First-principles data

- NaLiTa2O6 in R3, (2+2) SL: DFT (r2SCAN) V/N 11.3 Å^3/atom
- KNbO3 in Pm-3m: hybrid DFT (HSE06) calculated band-gap energy 2.84 eV
- Cr6CuPt in P-4m2, (2+2) SL: DFT (PBEsol) total magnetic moment per atom 0.06 μB/atom
- Ta6WIr5 in Cmmm: DFT (r2SCAN) ρ 19.16 g cm⁻³, average distance from each atom to its closest neighbor 2.774 Å, lattice parameter along the a axis 4.111 Å, lattice constant b 12.46 Å, length of lattice vector c 7.550 Å, mean Ta–neighbor distance (14 nearest neighbors) 2.973 Å
- Zr2Mn2Co2SnPb in P-4m2, (1+1) SL: r²SCAN+rVV10 (remark: not the ground state) electronic density of states near the Fermi level (within about 0.4 eV) 0.764 states/eV per atom, spin polarization P close to the Fermi level -68.54 %, highest spin moment of any atom 3.583 μB
- Cu5Sn in R32: hybrid DFT (HSE06) formation energy from the elements -0.02 eV atom⁻¹
- TiNbPd4Al2 in P-6m2, (1+1) SL: MS-PBEl (remark: doubtful: it includes the strain energy of another functional's geometry) formation energy from the elements -0.68 eV atom⁻¹
- Ag4Si2TeSSe4 in Cm, (1+1) SL: mBEEF strong-absorption onset (α = 10 μm⁻¹) 2.245 eV, reflectance at 589 nm 27.89 %, RI at 589 nm 3.211, extinction coefficient at 589 nm 0.282, RI at 193 nm 2.055, extinction coefficient at 193 nm 1.552
- DyCuOTe in P4/nmm: SevenNet-l3i5 (machine-learned potential) C44 3.05 GPa, largest normal-mode wavenumber at the simulation cell's Brillouin-zone center 458.8 cm-1, Hill-averaged Poisson ratio 0.408
- Co4Ni4N in Pmm2, (2+2) SL: SOGGA total magnetic moment per atom 0.81 μB/atom
- scheelite-type CaMoO4: DFT (PBEsol) (remark: doubtful) reciprocal of the direction-averaged inverse hole effective mass 2.087 m_e
- C15 ScAl2: SevenNet-0 (machine-learned potential) V/N 18.2 Å^3/atom
- FePd2Ag in P4/mmm: v2-sregTM total magnetic moment per atom 0.90 μB/atom
- Li4Ag in I4/m: DFT-LDA (remark: doubtful: it includes the strain energy of another functional's geometry) formation energy from the elements -0.12 eV atom⁻¹
- Zn2Pb2PBi2Sb in P1: PET-OMat-S (machine-learned potential) V/N 33.0 Å^3/atom
- Pb2Bi2S5, sheet: hybrid DFT (HSE06) calculated band-gap energy 1.41 eV
- CaPd2GeSi in I4mm: AM05 electronic density of states near the Fermi level (within about 0.4 eV) 0.522 states/eV per atom
- TaCoNiAl in F-43m, 1 + 1 superlattice: DFT (r2SCAN) Debye temperature (elastic) 320.3 K
- Zr4CoRh in P4/nmm, (2+2) SL: SOGGA total magnetic moment per atom 0.10 μB/atom
- Ta6RhSb in Pm-3, 1 + 1 superlattice: DFT (r2SCAN) formation energy from the elements -0.17 eV atom⁻¹
- Zr2Ti2Ag in Cmmm, 1 + 1 superlattice: hybrid DFT (HSE06) electronic density of states near the Fermi level (within about 0.4 eV) 0.797 states/eV per atom
- Ti2MgZnGa2 in P-6m2, (1+1) SL: DFT (r2SCAN) ρ 5.620 g cm⁻³, average distance from each atom to its closest neighbor 2.630 Å, lattice parameter along the a axis 4.330 Å, length of lattice vector c 5.912 Å, mean Zn–neighbor distance (3 nearest neighbors) 2.500 Å, mean Mg–neighbor distance (3 nearest neighbors) 2.500 Å
- Ni2SnTe2, 2D sheet, double layer, interlayer rotation 180°, Te at the Sn top site: TM work function φ 4.88 eV
- NbGeO4 in Cmmm, 1 + 1 superlattice: vdW-DF3-opt1 V/N 10.7 Å^3/atom
- YOs2 in Fd-3m: LDA+SOC electronic density of states near the Fermi level (within about 0.4 eV) 0.950 states/eV per atom
- hcp In in P63/mmc: PET-OMAD-S (machine-learned potential) V/N 25.7 Å^3/atom [measured: In (I4/mmm): volume = 25.49 Å³/atom (diffraction)]
- NdReGe in P4/nmm: r²SCAN+SOC highest spin moment of any atom 2.872 μB, maximum on-site orbital magnetic moment (absolute value) 0.632 μB
- Ca2VO3 in P-3m1: mTASK (remark: not the ground state) highest spin moment of any atom 2.773 μB
- PbSnSe2, 2D sheet, bilayer, one layer rotated by 180°, Pb over deeper-lying Se: hybrid DFT (HSE06) calculated band-gap energy 0.00 eV
- NaTiS2 in P-3m1: HISS V/N 17.8 Å^3/atom [measured: NaTiS2 (R-3m): volume = 17.87 Å³/atom (diffraction)]
- SrO in P63/mmc: DFT-LDA incompressibility 100 GPa [measured: SrO (Fm-3m): bulk modulus = 89 GPa]
- Ta3Fe in Cmcm: DFT (PBEsol) electronic density of states near the Fermi level (within about 0.4 eV) 0.819 states/eV per atom